compound	space group	case	method	remark	result	observed
ScPS2	Cm, No. 8	-	r2SCAN	-	lowest optical phonon at the zone centre (negative if imaginary) 94.28 cm⁻¹; mean electronic relative permittivity 6.260; long-wavelength refractive index (mean over directions) 2.502	-
CaCu5-type SrPt5	-	(10-10) biaxial strain, ε = -2.4%	r2SCAN	-	volume 18.3 Å³ per atom	unstrained SrPt5 (P6/mmm): volume 18.35 Å³/atom (diffraction)
AuTe2S	Cm	-	PBEsol	-	volume 24.9 Å³ per atom	-
PbAg2S2	P-3m1, No. 164	-	r2SCAN	-	formation energy -0.33 eV per atom	-
ScO2	P-1, No. 2	under uniaxial strain of +2% in the [001] direction	MACE-MPA-0 (machine-learned potential)	-	lowest optical phonon at the zone centre (negative if imaginary) 78.92 cm⁻¹	-
InB3N2As2	Amm2	-	HSE06	doubtful: it relaxed to a cell whose proportions differ from the given one's by over 8%	density of states within about 0.2 eV of the Fermi level 0.151 states/eV per atom	-
Cd2TiSe2S2	Fmm2, No. 42	-	rVV10	doubtful: it includes the strain energy of another functional's geometry	formation energy -0.79 eV per atom	-
MgGeO3	R32, No. 155	-	HSEsol	-	calculated smallest direct gap 4.930 eV	MgGeO3 (Pbca): optical gap 5.68 eV (polycrystal, 295 K, diffuse reflectance)
BaRuPb2O6	R-3	-	HISS	-	net magnetic moment 0.20 μB per atom	-
ordered Cs3Au2Br0.5Cl0.5	I4/mmm, No. 139	-	PET-MAD-S 1.6 (machine-learned potential)	-	volume 38.4 Å³ per atom	-
CaAg5	F-43m, No. 216	-	TPSS	-	density of states within about 0.4 eV of the Fermi level 0.407 states/eV per atom	-
ordered BaS0.2Se0.8	Immm, No. 71	-	r2SCAN	-	calculated band gap 2.40 eV	-
HfSiC2	P63mc	-	MS2	-	calculated band gap 1.23 eV	-
BaMgB2O5	C2	+0.5% biaxial strain in the (100) plane	HSE12s	-	lowest optical phonon at the zone centre (negative if imaginary) 103.1 cm⁻¹	-
Mg6TeS5	Cm	-	B1WC	-	calculated band gap 3.42 eV	-
Ti4BN3	Pm-3m, No. 221	-	PET-OMAD-S (machine-learned potential)	-	lowest optical phonon at the zone centre (negative if imaginary) 244.6 cm⁻¹	-
irarsite (IrAsS)	P213	-	PBEsol	-	lowest optical phonon at the zone centre (negative if imaginary) 127.7 cm⁻¹; mean electronic relative permittivity 15.50; long-wavelength refractive index (mean over directions) 3.937; birefringence (extraordinary less ordinary index) 0.000	-
TiRu2	Fd-3m	on the lattice of TiCo2	HISS+SOC	without LO-TO splitting	highest zone-center phonon frequency 518 cm⁻¹	-
CsLi2SeCl	I4mm	-	LAK	-	volume 26.0 Å³ per atom	-
IrRuO4	Cmmm, No. 65	1/1 superlattice	SevenNet-l3i5 (machine-learned potential)	-	shear modulus (Hill average) 73.63 GPa; Young's modulus (Hill average) 201.5 GPa; highest zone-centre vibration of the computed cell 628.1 cm⁻¹; Poisson's ratio (Hill average) 0.368; longitudinal speed of sound in a polycrystal 6.258 km/s; transverse speed of sound in a polycrystal 2.856 km/s	-
CaLaNi2Si4	Amm2, No. 38	at a pressure of 6 GPa	HSE06	-	density of states within about 0.2 eV of the Fermi level 0.307 states/eV per atom	-
NbVFe	Imma, No. 74	-	r2SCAN	without LO-TO splitting	highest zone-center phonon frequency 388 cm⁻¹	-
NaGeCl3	R3c	+2.25% biaxial strain in the (0001) plane	r2SCAN	without LO-TO splitting	highest zone-center phonon frequency 310 cm⁻¹	-
AgCuCdSiSe4	I-4, No. 82	-	PBEsol	-	calculated smallest direct gap 0.244 eV	-
Ca4AsTe2Cl	I4/mmm, No. 139	-	mTASK	doubtful	mean electron effective mass 0.39 electron masses	-
Ga4Al3P3Sb4	R3m, No. 160	-	r2SCAN	-	lowest optical phonon at the zone centre (negative if imaginary) 32.81 cm⁻¹	-
GaAl3BAs5	R3m, No. 160	(0001) biaxial strain, ε = -1.5%	AM05	-	calculated band gap 0.31 eV	-
Ta2P	P-62m, No. 189	-	revTPSS	-	volume 15.3 Å³ per atom	-
PdNiIn2	Fm-3m, No. 225	-	PBEsol	-	resistivity at 300 K 11.6 μΩ cm	-
V5Mo2	R-3m, No. 166	-	PET-OMat-S (machine-learned potential)	-	bulk modulus 193 GPa	-
VSeBr	P21/m, No. 11	-	rVV10	-	net magnetic moment 0.67 μB per atom	-
Pt2CuGa	I4/mmm, No. 139	-	PBEsol	-	calculated band gap 0.00 eV	-